Calculated properties

| compound | symmetry | system | observed | functional | remark | result |
|---|---|---|---|---|---|---|
| K2SrPbI6 | Fm-3m, #225 | constrained to the K2CaPbI6 lattice | - | HSE | doubtful | conduction-band effective mass 0.32 mₑ |
| FeCo3Au3 | Cm, #8 | [100] axis strained by +3%, remaining dimensions unchanged | - | EAM (force field) | - | ΔE vs. the undeformed cell 6.771 meV/atom; axial stress under uniaxial loading (tensile positive) 5.214 GPa |
| Y3Pd3Zn2Cd | Amm2 | - | - | r²SCAN | - | E_form -0.76 eV per atom |
| MoRu5Si4 | P4/mmm, #123 | - | - | r²SCAN | - | elastic tensor component C44 83.15 GPa; Voigt-Reuss-Hill Poisson ratio ν_VRH 0.318; longitudinal wave velocity of the polycrystalline aggregate 6.895 km s⁻¹; aggregate shear-wave velocity VS 3.560 km s⁻¹; θD^el 507.6 K |
| C16H22Se8 | P-1, #2 | - | - | rVV10 | - | B0 10 GPa |
| C18H15NO2 | P21, #4 | - | volume = 9.53 Å³/atom (193 K, diffraction) | HSE06+D3 | - | atomic volume 9.3 Å^3/atom |
| Sc2Hf3N4 | P-3m1 | - | - | HSE | - | electronic density of states near the Fermi level (within about 0.2 eV) 0.219 states/eV per atom |
| TiFe2AlO6 | P4/mmm, #123 | - | - | GGA-PBEsol | doubtful | atomic volume 9.8 Å^3/atom |
| Li2MoS4 | I-42m, #121 | - | - | vdW-DF2 | - | conduction-band effective mass 0.83 mₑ |
| Rb2VSeCl5 | I4mm, #107 | - | - | GGA-PBEsol | - | atomic volume 26.4 Å^3/atom |
| Pb4SnSe4Te | R3m, #160 | - | - | LAK | doubtful: it includes the strain energy of another functional's geometry | E_form -0.51 eV per atom |
| CBrN | Pmmn | - | - | HISS | - | calculated energy gap 6.85 eV |
| CaMgIn2Al | I-4m2, #119 | - | - | r²SCAN | - | electronic density of states near the Fermi level (within about 0.2 eV) 0.215 states/eV per atom |
| YSc2InN | P4/mmm, #123 | +3% (100) biaxial strain, out-of-plane dimension fixed | - | GGA-PBEsol | - | electronic density of states near the Fermi level (within about 0.2 eV) 0.508 states/eV per atom; ΔE vs. the undeformed cell 24.64 meV/atom; avg. in-plane stress (+ = tension) 6.643 GPa |
| YFeCd5 | P4/mmm, #123 | +1.6% (110) biaxial strain, out-of-plane dimension fixed | - | HSE | not the ground state | net magnetic moment μ 0.00 μB per atom |
| Ce2CoIr3B4C2 | C222, #21 | - | - | TPSS | doubtful: the average over energy may be far from the value at the Fermi level itself, and can even change the other way | electronic density of states near the Fermi level (within about 0.4 eV) 1.013 states/eV per atom |
| MgHg3Se3Te | P3m1, #156 | +3% isotropic strain within the (11-20) plane | - | PET-MAD-S 1.6+D3(BJ) (machine-learned potential) | - | ΔE vs. the undeformed cell 11.05 meV/atom; avg. in-plane stress (+ = tension) 1.978 GPa |
| ZnAlNO | Pmc21, #26 | - | - | HSE | - | atomic volume 11.1 Å^3/atom |
| stannous chloride | P-3m1, #164 | - | - | rev-vdW-DF2 | - | ΔE (vs. Pnma phase) 70.32 meV/atom |
| rock-salt SnSe | Fm-3m | +0.75% biaxial strain in the (111) plane | unstrained SnSe (halite, Fm-3m): a = 6.02 Å (298 K); unstrained SnSe (orthorhombic distorted rock salt, Pnma): density = 6.18 g/cm³ (300 K) | GGA-PBEsol | - | lattice parameter along the a axis 5.961 Å; density 6.200 g/cm^3; avg. NN distance rNN 2.981 Å; min. Se–1NN distance 2.981 Å; longest Se–neighbour distance in the first coordination sphere 2.981 Å; out-of-plane strain ε⊥ for the (111) orientation -0.811 % |
| Ni3P2 | P-4m2 | - | - | GGA-PBEsol | - | atomic volume 11.9 Å^3/atom |
| Sc5Co4Sb | P4/mmm, #123 | - | - | r²SCAN | doubtful | atomic volume 17.2 Å^3/atom |
| Fe3Co2PdNi6 | Pmm2, #25 | - | - | HSE | - | atomic volume 11.7 Å^3/atom |
| tin monosulfide | Amm2, #38 | - | SnS (orthorhombic): refractive index = 3.6 (single crystal, infrared, extrapolated to zero wavelength, excluding lattice and free-carrier parts, infrared reflection) | EV93 | - | reflectance R at λ = 589 nm 46.15 %; real part of the complex refractive index at 589 nm 4.540; k at 589 nm 1.740; real part of the complex refractive index at 193 nm 1.342; k at 193 nm 2.095 |
| TiWRu3Al3 | Pmm2, #25 | - | - | WC | - | electronic density of states near the Fermi level (within about 0.2 eV) 0.748 states/eV per atom |
| WCrPd4 | P4/mmm, #123 | - | - | r²SCAN | not the ground state; doubtful | atomic volume 14.4 Å^3/atom |
| Pt2Cu2Ga | R-3m, #166 | - | - | r²SCAN+rVV10 | - | E_form -0.09 eV per atom |
| La2NiCd4Ge2 | I4/mmm | - | - | r²SCAN | - | atomic volume 23.4 Å^3/atom |
| Li2CdSiSe2Te2 | Fmm2 | - | - | r²SCAN | - | E_form -0.78 eV per atom |
| CsNaMgPb | Ama2, #40 | uniaxial [001] strain of +1.5% | - | HSE | - | calculated energy gap 0.00 eV |
| ferrocene (C10H10Fe) | P21/c, #14 | at p = 3 GPa | - | r²SCAN+D3(BJ) | - | atomic volume 7.6 Å^3/atom |
| Ba2SnIn | Cm | - | - | PET-MAD-S 1.6 (machine-learned potential) | - | E_form -0.58 eV per atom |